formula, space group, measured, functional, theoretical band gap [eV]
CuBaO₂, "P4₂/mmc, no. 131", -, r2SCAN+U, 0.68
VAg₃S₄, "P4̄3m, no. 215", -, HSE06, 0.62
Cd₃Y₄F₁₈, "I4̄3m, no. 217", -, HSE06, 6.81
AlHI₂, "P2₁, no. 4", -, HSE06, 3.66
FeLiRb₂F₆, "Fm3̄m, no. 225", -, r2SCAN+U, 3.82
CrCuO₄, "Pnma, no. 62", -, r2SCAN+rVV10, 0.92
GaMn₅, "Cmmm, no. 65", -, r²SCAN, 0.00
Cu₂PbO₃, "Pmmn, no. 59", -, HSE06, 2.85
tetradymite-type Sb2Te2Se, R-3m, "band gap = 0.34 eV (296 K, optical transmission)", optB86b-vdW, 0.00
La12Cu11CoO36, P-1, -, HSE06, 1.74
AlGaN₂, "Pna2₁, no. 33", -, HSE06, 4.44
Sc₇ZrV₇O₃₂C, "Cm, no. 8", -, HSE06, 4.06
Cs2Na2SnSi11As10P2, P1, -, HSE06, 1.78
AlMo₂Si, "Cmcm, no. 63", -, r²SCAN, 0.00
Y3Ge2Si, Cmcm, -, r²SCAN, 0.00
NbTa₂C₃, "I4/mmm, no. 139", -, r²SCAN, 0.00